Computed values

Crystal	Symmetry	Case	Functional	Remark	Calculated VBM–CBM gap [eV]	experiment
Hg (112̄0)	P6/mmm	14.0 Å film	PBE	-	0.00	bulk Hg (solid, R-3m): band gap 0 eV (a metal, no gap)
3R-MoSSe	-	-	HSE06@PBE	-	1.11	MoSSe (P3m1): band gap 1.96 eV (film, 1 layer, 13 K, scanning tunnelling spectroscopy)
zincblende Si₀.₅Ge₀.₅	F4̄3m	-	HSE03	-	0.96	Si0.5Ge0.5 (alloy, amorphous): optical gap 1.45 eV (film, hydrogenated a-Si,Ge:H, about 50 at.% Ge, glow discharge, Tauc plot)
Cs₂SiCl₃F₃	Fmm2	-	HSE06@PBE	-	6.06	-
BiSb (112̄0)	R3m	6.7 Å film	HSE06	doubtful: the step to a band edge, which was taken from another method's bands, may not hold here	0.49	-
WTe2	Pmn21	-	r²SCAN+D3(BJ)	-	0.00	WTe2 (1T' monolayer, Pmn21): band gap 0.06 eV (monolayer, film, ARPES)
PbCdTe2	R-3m	-	HSE06	-	0.28	-
AgCuAs₂S₂ (100)	Pmn2₁	7.8 Å film	PBE	doubtful: the gap is so narrow that the bands may be crossed or inverted	0.04	-
SnS (010)	Pnma	4.0 Å film	PBE0@PBE	-	2.53	bulk SnS (orthorhombic, Pnma): band gap 1.1 eV (approximate)
ZrGeTe₄	Cmc2₁	-	r2SCAN	-	0.59	optical gap 0.5 eV (roughly, an indirect gap, at room temperature, from a Tauc plot, on bulk flakes)
ordered Rb₀.₅K₀.₅Ba₁.₅Sr₁.₅	Pm	-	PBE	-	0.00	-
InAlSb2	P-4m2	-	GW (G₀W₀@PBE)	-	1.07	-